PBEsol + Boltzmann transport run on C54 TiSi2(001) with one adsorbed H atom per cell, 157 Å² surface cell, with a the shortest axis and c the longest (remark: the same calculation in r2SCAN missed its lab check on pure metals; the bare face reconstructs in this cell) finished: diffuseness 1 - p of electron scattering (share of drift momentum lost, 0 if specular) = 0.363, added resistivity times thickness per surface of a thick film (averaged over current directions) = 5.99 μΩ cm nm, added resistivity times thickness per surface of a thick film (current along [100]) = 5.19 μΩ cm nm, added resistivity times thickness per surface of a thick film (current along [010]) = 6.80 μΩ cm nm, diffuse-scattering cross-section per defect = 18.4 Å², rise in resistivity times thickness over the clean surface's, scaled to one defect per nm² = 3.04 μΩ cm nm
PBEsol on r2SCAN+rVV10 geometries run on a free-standing (100) film of 6 cation layers cut from monoclinic (P21/c) Hf0.5Zr0.5O2, Hf and Zr in alternate planes, with 2 NH3 taken up on each face per 27 Å² cell (remark: not checked against measurements) finished: surface energy (mean of both faces, relative to the crystal and free NH3 at 0 K) = 0.35 J/m², energy relative to the bulk monoclinic (P21/c) phase and free NH3 at 0 K = 99.2 meV per cation, energy change from the bare film (per NH3 taken up, negative if favorable) = -1.155 eV
LAK on r2SCAN geometries run on amorphous InGaZnO4, Ga atom (neighbours O at 1.86, 1.89, 1.94, 2.07 and 2.08 Å; nearest metal Ga at 3.05 Å; 2.65 Å from the defect) at interstitial H (charge +1; as a hydroxyl; nearest metals Ga at 2.4 Å, Ga at 2.7 Å, Zn at 2.7 Å, Ga at 2.8 Å and Ga at 3.2 Å) (remark: such values missed their lab check; a learned potential made the glass; includes a lasting rearrangement of the glass; the sign means little, as η is near 1) finished: quadrupole coupling C_Q of ⁷¹Ga = 30.7 MHz, field-gradient asymmetry η = 0.93
r2SCAN+rVV10 run on hydroxylated α-cristobalite SiO2(101) with 4.9 single silanols per nm², reaction O-H* + Hf(NEtMe)4 → O-Hf(NEtMe)3* + HNEtMe (first ligand exchange), 1.63 nm² surface cell finished: zero-point correction to the activation barrier (from the adsorbed state) = -0.04 eV, zero-point correction to the transition-state energy (relative to the separated reactants) = -0.04 eV, zero-point correction to the adsorption energy before reaction = 0.00 eV
HSE run on regular Si-Si bond with added 2 H near the interface of SiO2 on Si(001), z = 0.2 Å into amorphous SiO2, with z = 0 at interface 2 (remark: one site in one model; a metastable level; the passivant doesn't stay bonded at the defect; the defect moves or rebonds away from this site; this method missed its lab check) finished: transition level above valence band of Si (+2/+1) = 0.02 eV
r2SCAN with HSE06 band edges run on tetragonal barium titanate (P4mm, No. 99), substitutional Zn impurity at the Ba site, best-case growth conditions for incorporation, μ_Zn = -2.18 eV and μ_Ba = -5.78 eV with the elemental standard states as zero (remark: the perfect host is probably unstable at 0 K; not checked against measurements) finished: formation energy with Fermi level at valence band top (charge 0) = 1.54 eV, formation energy with Fermi level in mid gap = 1.54 eV
optB88-vdW//rev-vdW-DF2 run on reaction acac* → CH3C(O)CHC(CH2)O* + H* on Al-terminated θ-CuAl2(001), acac: acetylacetonate (remark: the same calculation in rev-vdW-DF2 missed its lab check; the surface itself rearranges) finished: activation barrier from the adsorbed reactant = 1.08 eV
RPBE//r2SCAN+rVV10 run on Cl-covered Si(001)-2×1, reaction SiH3(g) + Cl* → SiH3Cl(g) (abstraction by a radical) at a surface Si atom, 2.36 nm² surface cell (remark: not checked against measurements) finished: adsorption energy before reaction (negative if bound) = 0.06 eV, reaction energy (from the separated reactants to the separated products) = -0.71 eV, reaction energy (from the separated reactants to the adsorbed products, before desorption) = -0.58 eV, desorption energy of the gaseous product = -0.12 eV
r2SCAN+rVV10 run on hydroxylated m-ZrO2(-111) slab carrying 4.5 bridging OH per nm², reaction C4H12NOSi* + H2 → C4H13NOSi + H* at a full inhibitor layer of bis(dimethylamino)dimethylsilane (bound by SiMe2(NMe2)2 + H* → SiC4H12N* + C2H7N; 2.3 per nm²), 1.33 nm² supercell (remark: other bonds change too) finished: length of the new H-Zr bond in the product = 2.03 Å
HSE run on m-hafnium oxide, N at an interstitial site next to H at an interstitial site, net magnetization 1 μB (q = +3), 0 μB (q = +2), metastable geometry for q = +2 (remark: the pair isn't bound at some charges; the host also self-traps holes; such energies were too low in their lab check) finished: vertical photoionization energy (hole release from charge +3) = 3.87 eV
PBE0-D3(BJ)//ωB97X-D3(BJ) run on gas-phase dissociation V(O)Me → VO + CH3 (remark: not checked against measurements) finished: bond dissociation energy at 0 K = 2.19 eV
r2SCAN+rVV10 run on one Hf atom on free-standing pristine monolayer h-BN, at the transition state for passing through finished: deformation energy of the sheet = 14.16 eV
optB88-vdW//rev-vdW-DF2 run on atomic oxygen adsorbed on ruthenium (0001) with iodine preadsorbed at 5.9 atoms/nm², surface cell area 1.02 nm² (remark: the same calculation in rev-vdW-DF2 missed its lab check on clean surfaces) finished: formation energy (against H2O(g) and H2(g)) = -0.07 eV, change in adsorption energy from the clean surface (positive if weaker) = 0.61 eV
PBE0-D3(BJ)//ωB97X-D3(BJ) run on gaseous GaMe2(CH2tBu), name: dimethyl(neopentyl)gallium (remark: not checked against measurements; the ion is at best metastable) finished: adiabatic electron affinity = -0.04 eV, anion vertical detachment energy = 0.79 eV
HISS run on interface-adjacent H interstitial in the Al2O3/GaN(0001) heterostructure, 0.8 Å into GaN from interface 2, N face (000-1) of GaN against Al2O3, bonded to 1 N at charge +1 and to 3 Al at charge -1 (remark: one site in one model; the H stays a proton, with its electrons on the stack's own atoms; its depth differs with its charge; the same calculation in HSE06 missed its lab check) finished: effective correlation energy U (charge 0) = -3.38 eV
RPBE//r2SCAN+rVV10 run on initially clean rutile TiO2(110) with 0.9 O atoms per nm² each replaced by 2 F atoms, reaction O(surface) + 2 HF(g) → 2 F(surface) + H2O(g), 1.15 nm² surface cell (remark: not checked against measurements; a rebuilt layer, which a real surface needn't reach; sensitive to the slab's thickness) finished: mean reaction energy (from zero up to this coverage) = -1.51 eV
TASK on r2SCAN geometries run on crystalline silicon (Fd-3m) with 3.9×10²⁰ cm⁻³ of tin impurities occupying 0.781% of the lattice sites, periodically repeated neutral dopants, lattice constants fixed at the undoped r2SCAN values, no SOC (remark: not checked against measurements) finished: shift of the valence band edge on doping (aligned at the host's cores) = 0.022 eV, spectral weight kept by the valence band edge = 98 %, share of the valence band edge on Sn = 2.6 %, shift of the conduction band edge on doping (aligned at the host's cores) = 0.000 eV, spectral weight kept by the conduction band edge = 99 %, share of the conduction band edge on Sn = 1.0 %
RPBE//rev-vdW-DF2 run on reaction CN* → C* + N* on Al-terminated RuAl(100) finished: activation barrier from the adsorbed reactant = 2.58 eV
HSE06//r2SCAN+rVV10 run on 4H-SiC(0001), with one H on each top Si atom, after replacing 12.2 H per nm² by F, reaction H(surface) + HF(g) → F(surface) + H2(g), 0.98 nm² surface cell (remark: r2SCAN+rVV10 missed its lab check on metals; a rebuilt layer, which a real surface needn't reach; on the hexagonally stacked one of this polytype's two terraces) finished: mean reaction energy (from zero up to this coverage) = -1.11 eV, mean reaction energy (from 9.2 per nm² up to this coverage) = -1.04 eV
RPBE//rev-vdW-DF2 run on rhombohedral VCl3 (vanadium(III) chloride) (R-3, No. 148) (remark: has imaginary modes; open d shells are described poorly without a U; on a k-mesh that can miss the band edges) finished: computed band gap = 0.00 eV [lab value: VCl3 (R-3): band gap 2.08 eV (film, 1 layer, 4.3 K, scanning tunnelling spectroscopy)]
harmonic transition-state theory on r2SCAN+rVV10//rev-vdW-DF2 run on reaction Co(CH3CH(CH3)NCHCHNC(CH3)CH3)* → Co* + CH3CH(CH3)NCHCHNC(CH3)CH3* on Al/Co-terminated CoAl(110) (remark: the same calculation in rev-vdW-DF2 missed its lab check on barriers; the energy of spin polarization is rev-vdW-DF2's; the saddle has no imaginary mode on a rigid slab; the program warned about an electronic state; may be too high, as its change with spin is borrowed; the slab's lower magnetic state isn't used) finished: log10 of the forward rate constant in s⁻¹ (200 °C) = -0.5, log10 of the forward rate constant in s⁻¹ (300 °C) = 1.8, log10 of the forward rate constant in s⁻¹ (400 °C) = 3.4
HSE06-D3(BJ)//r2SCAN+rVV10 run on CuCl(110), reaction Cu(NH2)* → Cu vacancy + Cu(NH2)(g) at a top Cu atom (originally bonded to 3 Cl), 1.60 nm² surface cell (remark: not checked against measurements; the whole slab distorted, so it may not be the real surface) finished: desorption energy of the etch product = 3.83 eV
r2SCAN+rVV10 run on bilayer of MoSSe (Se-Mo-S from the bottom) on MoSSe (S-Mo-Se from the bottom) with its upper layer shifted 5/6 of the cell's long diagonal from AbA AcA stacking, sites lettered from the bottom, anions in capitals, AbA BaB is at 1/3 (remark: not checked against measurements) finished: energy relative to AbA BaB stacking = 48.41 meV per unit cell, interlayer spacing between the facing atomic planes = 3.649 Å
optB88-vdW//rev-vdW-DF2 run on Me-amd adsorbed on Si-terminated CoSi2(111), Me-amd: N,N'-dimethylacetamidinate (remark: the same calculation in rev-vdW-DF2 missed its lab check) finished: formation energy (against CH4(g), NH3(g) and H2(g)) = 2.93 eV
PW6B95-D3(BJ)//ωB97X-D3(BJ) run on product complex for the gas-phase silylation reaction InF3 + SiH4 → In(SiH3)F2 + HF, singlet state (remark: not checked against measurements) finished: enthalpy at 298 K relative to the separated reactants = -81.9 kJ/mol
LAK on r2SCAN geometries run on amorphous oxide with a metal composition of In:Ga:Zn = 1:1:4, O atom (bonded to 2 In and 2 Zn at 2.04 to 2.18 Å), quenched structure 1, no defects (remark: such values missed their lab check; a learned potential made the glass; the sign means little, as η is near 1) finished: quadrupole coupling C_Q of ¹⁷O = -2.53 MHz
PBEsol on r2SCAN+rVV10 geometries run on perovskite CaTiO3 with 4 Y for Ca and 4 Al for Ti in 8 formula units, one quasi-random cell, stress-free, space group P1, pseudocubic axes a ≤ b ≤ c (remark: not checked against measurements) finished: mean Born effective charge of Ti along a = 5.96 e, mean Born effective charge of Ti along b = 5.90 e, mean Born effective charge of Ti along c = 5.73 e, mean Born effective charge of Al along a = 3.35 e, mean Born effective charge of Al along b = 3.36 e, mean Born effective charge of Al along c = 3.38 e
transition-state theory on r2SCAN+rVV10 run on bare Ir(111), RuO4 adsorbed, 1.02 nm² cell (remark: a lower, reacted state exists) finished: Arrhenius activation energy of molecular desorption (250 °C) = 3.32 eV, log10 of the prefactor of molecular desorption in s⁻¹ (250 °C) = 17.5, log10 of the rate constant of molecular desorption in s⁻¹ (150 °C) = -22.1, log10 of the rate constant of molecular desorption in s⁻¹ (250 °C) = -14.5, log10 of the rate constant of molecular desorption in s⁻¹ (350 °C) = -9.4, log10 of the rate constant of molecular desorption in s⁻¹ (450 °C) = -5.7
LAK run on ScRuGe (P-62m), r2SCAN structure finished: product ρλ of resistivity and mean free path (constant mean free path, along a) = 389 ×10⁻¹⁶ Ω m², product ρλ of resistivity and mean free path (constant mean free path, along c) = 10.8 ×10⁻¹⁶ Ω m², product ρλ of resistivity and mean free path (constant mean free path, from the conductivity's mean over directions) = 30.6 ×10⁻¹⁶ Ω m²
optB88-vdW//r2SCAN+rVV10 run on amorphous WO3 with 4.1 OH per nm² (a model of tungsten's native oxide), reaction O-H* + Hf(NEtMe)4 → O-Hf(NEtMe)3* + HNEtMe (Hf(NEtMe)4 = tetrakis(ethylmethylamido)hafnium), 1.46 nm² cell (remark: not checked against measurements; one patch of a glass that a learned potential made) finished: reaction energy (from the separated reactants to the adsorbed products) = -2.72 eV, reaction energy (from the separated reactants to the separated products) = -1.69 eV, reaction energy (from the separated reactants to the separated products, with the surface annealed) = -2.20 eV, desorption energy of the gaseous product = 1.03 eV
transition-state theory on PBE0-D3(BJ) run on the gas-phase reaction AlH2(OtBu) → AlH + tBuOH (remark: not checked against measurements) finished: log10 of the high-pressure rate constant in s⁻¹ (200 °C) = -17.4, log10 of the high-pressure rate constant in s⁻¹ (300 °C) = -12.0, log10 of the high-pressure rate constant in s⁻¹ (400 °C) = -8.2
CCSD(T)//ωB97X-D3(BJ) run on gas-phase dissociative electron attachment e⁻ + GeH2(iBu) → GeH(iBu) + H⁻ (remark: not checked against measurements) finished: thermochemical threshold energy at 0 K = 1.67 eV